Simulation summary

[PBEsol] GdYPt2Sn2 [R3m]: DOS within ~0.2 eV of EF = 1.135 states/eV per atom, spin polarization ratio near the Fermi energy = -12.23 %, largest atomic spin magnetic moment = 6.865 μB
[GFN1-xTB (tight binding)] GaAs [P63/mmc]: cell volume per atom = 20 Å³/atom [expt.: GaAs (F-43m): volume = 22.59 Å³/atom (diffraction)]
[GW (G₀W₀@PBE)] tetragonal BaTiO3: calculated lowest direct bandgap = 3.811 eV [expt.: smallest direct gap = 3.13 eV (tetragonal, single crystal, 298 K, from k^2 extrapolation, optical absorption edge)]
[PBEsol] Co8SiGe3 [Imm2], under an applied pressure of 4 GPa: lattice constant a = 3.905 Å, b lattice parameter = 9.749 Å, lattice parameter c = 6.760 Å, ρ = 9.257 g/cc, average distance from each atom to its closest neighbor = 2.303 Å, shortest Ge–neighbor distance in the first coordination shell = 2.254 Å
[r2SCAN] SnGe2O6 [P1], ordering with P1 symmetry, 67% of pairs unlike: relative energy taking the C2 atomic ordering with 67% unlike-species pairs as zero = 0.035 meV/atom
[r2SCAN] MoIrGe2 [P21], biaxial ε∥ = -2.4%, (001) plane: longest Mo bond length in the first coordination shell = 3.147 Å
[PBE] B3 HfN, biaxial ε∥ = +2.4%, (001) plane: cell volume per atom = 15 Å³/atom [expt.: unstrained HfN (Fm-3m): volume = 11.53 Å³/atom (diffraction)]
[GW (G₀W₀@PBE)] wurtzite ZnSe [P63mc]: calculated E_gap = 2.4 eV [expt.: band gap = 2.8 eV (wurtzite, 300 K, direct)]
[r2SCAN] In3AlN2Sb2 [Cmm2]: ρ = 6.017 g/cc, average distance from each atom to its closest neighbor = 2.231 Å, lattice constant a = 6.765 Å, b lattice parameter = 8.566 Å, lattice parameter c = 6.124 Å, avg. NN distance at the Sb site (4 neighbors) = 2.870 Å
[PBEsol] HfVO4 [P4/mmm], under an applied pressure of 3 GPa: net magnetization = 0.2 μ_B/atom
[HSEsol] CrVO4-III: largest atomic spin magnetic moment = 2.878 μB [expt.: ordered moment = 2.1 μB (powder, for Cr, 4.2 K, low-resolution neutron diffraction)]
[PBE] Pb2ZrTiO6 [Pmm2]: longest Ti bond length in the first coordination shell = 2.057 Å
[HSE06] pyrochlore Pb2Ta2O7 [Fd-3m]: calculated E_gap = 2.5 eV
[HSE06] NaBiO2 [C2/c]: calculated lowest direct bandgap = 2.015 eV
[AM05] In2S2Se [P-3m1]: DOS within ~0.2 eV of EF = 0.341 states/eV per atom
[PET-OMat-S (machine-learned potential)] CsSrBr3 [P1]: cell volume per atom = 44 Å³/atom
[PET-OMAD-S (machine-learned potential)] ScCu3Se3 [R-3], biaxial ε∥ = +1.5%, (0001) plane: strain energy Es = 3.578 meV/atom, average in-plane stress (σxx + σyy)/2 (tensile > 0) = 2.094 GPa
[PBE] delta′-NbN [P63/mmc]: DOS within ~0.2 eV of EF = 0.204 states/eV per atom, polycrystalline shear modulus in the Voigt-Reuss-Hill approximation = 197.0 GPa, Young's modulus (Voigt–Reuss–Hill average) = 489.3 GPa, second-order elastic constant C11 = 579.5 GPa, second-order elastic constant C12 = 208.2 GPa, second-order elastic constant C13 = 162.1 GPa [expt.: NbN (hexagonal epsilon-NbN, P63/mmc): shear modulus = 200.5 GPa (ceramic, 300 K, ultrasonic interferometry); NbN (hexagonal): Young's modulus = 480 GPa]
[PBE] Ca2Mg4SbBi3 [Cm]: avg. NN distance at the Sb site (4 neighbors) = 2.908 Å
[LDA] anatase HfO2 [I41/amd]: cell volume per atom = 13 Å³/atom [expt.: HfO2 (P21/c): volume = 11.53 Å³/atom (diffraction)]
[PBE] Pb2TiSnO6 [P4mm] (remark: doubtful: it includes the strain energy of another functional's geometry): formation enthalpy = -1.8 eV per atom
[SCAN] Ti2PbC MAX phase, biaxial ε∥ = +1.5%, (0001) plane: DOS within ~0.2 eV of EF = 0.524 states/eV per atom
[RPBE] NiSi2 [Fm-3m]: DOS within ~0.2 eV of EF = 0.294 states/eV per atom, ⟨vF⟩ = 6.537 10⁵ m/s
[GW (G₀W₀@LDA)] antifluorite K2Te, biaxial ε∥ = +1%, (110) plane: calculated lowest direct bandgap = 3.463 eV